Computed values

PbSnTe2 (P4/mmm) was studied in r2SCAN meta-GGA, where its enthalpy of formation equals -0.4 eV per atom.
Within r2SCAN meta-GGA, In5Mg2Rh (P4/mmm) is found to have an enthalpy of formation of -0.2 eV per atom.
BiIn2Se (R-3m) was studied in r2SCAN+rVV10, where its enthalpy of formation equals -0.2 eV per atom.
Within r2SCAN meta-GGA, M-O4TaY (C2/c) is found to have an enthalpy of formation of -3.6 eV per atom. In the lab, it shows a formation enthalpy of -2067 kJ/mol (powder, 298 K, oxide melt solution calorimetry).
Within r2SCAN+rVV10, Se2Zr (R-3m) is found to have an enthalpy of formation of -1.5 eV per atom.
Within r2SCAN meta-GGA, KO3V (Pbcm) is found to have an enthalpy of formation of -2.5 eV per atom. As measured, it has a formation enthalpy of -1170 kJ/mol (orthorhombic).
brannerite-type CdV2O6 (C2/m) was studied in r2SCAN+rVV10, where its enthalpy of formation equals -2.3 eV per atom.
C2TeTh2 (C2/m) was studied in HSE06 hybrid DFT, where its enthalpy of formation equals -0.9 eV per atom.